Simulation summary

boric oxide (Cc, #9) | HSE06 hybrid DFT | calculated band-gap energy 9.8 eV [lab value: B2O3 (amorphous): optical gap = 7.2 eV]
InGe3N3 (C2/m, #12) | r2SCAN meta-GGA | calculated band-gap energy 1.0 eV
Ag2ZnSiS4 (Pmn21) | HSE06 with spin-orbit coupling | calculated band-gap energy 2.5 eV [lab value: Ag2ZnSiS4 (Pc): optical gap = 3.28 eV]
NaTmZnWO6 (P2_1, #4) | r²SCANh (remark: 4f levels left out) | calculated band-gap energy 4.6 eV
Co2Si3O8 (I2_12_12_1, #24) | r2SCAN meta-GGA | calculated band-gap energy 1.6 eV
MnO (Pbca) | r²SCAN+U | calculated band-gap energy 1.1 eV [lab value: MnO (manganosite, Fm-3m): band gap = 3.6 eV]
CsCuHfS3 (Cmcm, #63) | HSE06 hybrid DFT | calculated band-gap energy 1.7 eV [lab value: band gap = 1.7 eV (powder, diffuse reflectance)]
TlBaF5 (P212121) | HSE06 hybrid DFT | calculated band-gap energy 4.4 eV
Ti4Ru3Cu3 (Pnma, #62) | r2SCAN meta-GGA | calculated band-gap energy 0.0 eV
K14AgBiO4(PO4)4 (P1, #1) | HSE06 hybrid DFT | calculated band-gap energy 3.1 eV
Cs2AgAlAs2 (P4_2/m, #84) | HSE06 with spin-orbit coupling | calculated band-gap energy 1.9 eV
NbMoO3BrF4 (P-1, #2) | HSE06 hybrid DFT | calculated band-gap energy 2.9 eV